IrSn2 [Fm-3m], (111) surface, 3.7 Å film by DFT-PBEsol → mean density of states in a window of roughly ±0.2 eV centred on EF 0.405 states/eV per atom
(0001)-oriented HfNi3 surface [R-3m, no. 166], 6.3-Å-thick slab by DFT-r2SCAN → work function 4.6 eV
LaNiSi [I41md, no. 109], neutral Ni(i) defect, supercell size: 30 atoms, reference: pure elements by DFT-PBEsol (remark: doubtful: it includes the strain energy of another functional's geometry) → ΔEf 0.3 eV
Al2InN3 [Cmc21, no. 36] by DFT-r2SCAN → S-wave velocity of the polycrystalline material 4.591 km s⁻¹, Debye temperature ΘD from the average sound velocity 666.6 K
MgTiO3, neutral Ti(Mg) defect in a sheet, 30 atoms/cell by DFT-HSE06 (remark: doubtful) → electron affinity (EA) 1.9 eV
Cd3Be3S5Se [P3m1, no. 156], neutral Vac(Cd) defect (site 2 of 3), 36 atoms/cell by DFT-r2SCAN (remark: doubtful: the moment doesn't fit the electron count, so bands are partly filled on this k-mesh) → calculated maximum gap around the Fermi energy 1.858 eV, calculated HOMO-LUMO energy gap ΔEHL 0.000 eV
L12 CuNi3 by DFT-PBEsol → bulk elastic modulus 214 GPa
Pt2SSe3 [Pm], sheet, 2 layers by r²SCAN+D3(BJ) → mean distance to the closest neighbouring atom 2.453 Å, separation of the outermost nuclei along the surface normal 8.083 Å, average interlayer distance d 5.372 Å
hexagonal MgB2, neutral O(i) defect, supercell of 24 atoms, under boron-rich conditions by r²SCAN+rVV10 (remark: doubtful: it includes the strain energy of another functional's geometry) → ΔEf -1.6 eV
Sn2S3Se [Cm, no. 8], 2D form, 3 monolayers by PBE+D3(BJ) (remark: doubtful) → electron band mass 0.40 m_e
AuCoNi2Sn4 [P2/m, no. 10] by DFT-PBEsol → mean density of states in a window of roughly ±0.4 eV centred on EF 0.522 states/eV per atom, enthalpy of mixing ΔH_mix from the P2/m end members AuNi3Sn4 and AuCo3Sn4 -13.15 meV per atom
Ni2In3 [P-3m1, no. 164] by DFT (LDA) → mean density of states in a window of roughly ±0.2 eV centred on EF 0.321 states/eV per atom
TaGe2, (0001)-oriented film, thickness ≈ 11 Å by DFT-PBE → mean density of states in a window of roughly ±0.2 eV centred on EF 0.708 states/eV per atom
MgCd4HgSe3S3 [Cm, no. 8] by DFT-PBEsol → electron band mass 0.08 m_e
In2TeSe, (110)-oriented film, ≈9-Å-thick layer, film plane {100} in the underlying cubic frame by DFT-HSE06 (remark: doubtful: this k-mesh is coarse for a metal) → work function 4.3 eV
zinc-blende GaBi [F-43m], (110) surface, 6.7 Å film by DFT-PBEsol → mean distance to the closest neighbouring atom 2.738 Å, distance between the top and bottom atomic planes of the slab 5.003 Å, min. internuclear distance 2.733 Å
GaAlAsSb [Pmm2, no. 25], Ti(Al) defect, biaxial ε∥ = -3% on (001) ≡ {001}_tet, 25% Ti by DFT-HSE06 → M_tot per cell 1 μB, largest local magnetic moment (spin contribution) 0.903 μB
Ge4Si [I-4m2], P substituting for Ge (site 1 of 5), 1 in 40 by DFT-PBE → cell length a 4.036 Å, unit-cell edge length c 28.41 Å, mean dopant-site bond length (CN = 4) 2.389 Å, ΔV/V (per-atom volumes) -0.117 %
(111)-oriented fcc Rh surface, 8.9-Å-thick slab by DFT-PBEsol (remark: doubtful: it includes the strain energy of another functional's geometry) → E_surf 2.4 J m⁻²
AuCuSn2, (10-10)-oriented film, about 7 Å thick, with germanium in place of the outermost tin by DFT-PBEsol → mean distance to the closest neighbouring atom 2.562 Å, separation of the outermost nuclei along the surface normal 4.914 Å, nearest-neighbour distance from a substitution site to the rest of the slab 2.507 Å
beta-ZrNCl by rev-vdW-DF2 → calculated energy band gap 1.7 eV [experimental value: band gap = 3.0 eV]
(010)-oriented Al3InN4 surface [Cm, no. 8], 6.4-Å-thick slab by DFT-r2SCAN → IP 5.7 eV
MgCd2STe2 [I-4m2] by PBE+D3 → calculated maximum gap around the Fermi energy 1.059 eV, calculated HOMO-LUMO energy gap ΔEHL 1.059 eV
CuGaI4 [C2/m, no. 12], 2D form, 2 monolayers by DFT (LDA) → work function 5.1 eV
NaTaSO2 [P4/mmm] by DFT-PBE (remark: doubtful: it includes the strain energy of another functional's geometry) → enthalpy of mixing ΔH_mix from the Pm-3m end members NaTaO3 and NaTaS3 -10.22 meV per atom
Ag2F [P-3m1], (11-20) surface, 7.2 Å film by DFT-r2SCAN (remark: doubtful: it includes the strain energy of another functional's geometry) → E_surf 0.8 J m⁻²
GaAl3As4 [Cc, no. 9] by PBE+D3(BJ) → hole effective mass mh* harmonically averaged over directions 0.195 m_e
(100)-oriented TaNbRu2 surface [P2/m, no. 10], 13.5-Å-thick slab by DFT-r2SCAN (remark: doubtful: it includes the strain energy of another functional's geometry) → E_surf 2.3 J m⁻²
Cs2PbSnBr6 [P4/mmm] by HSE06@PBE → calculated energy band gap 1.5 eV
(0001)-oriented FeCo2 surface [P-3m1, no. 164], 6.2-Å-thick slab by DFT (LDA) → net magnetic moment μ 0.0 μ_B/atom
ZrSiN2F2, (010)-oriented film, approximately 7 Å thick, indexed in the unit cell of the ordered structure by HSE06@PBE → IP 6.7 eV
Ag10P2S8ICl3 [Cm, no. 8] by PET-MAD-S 1.6 (machine-learned potential) → V/N 22 A^3/atom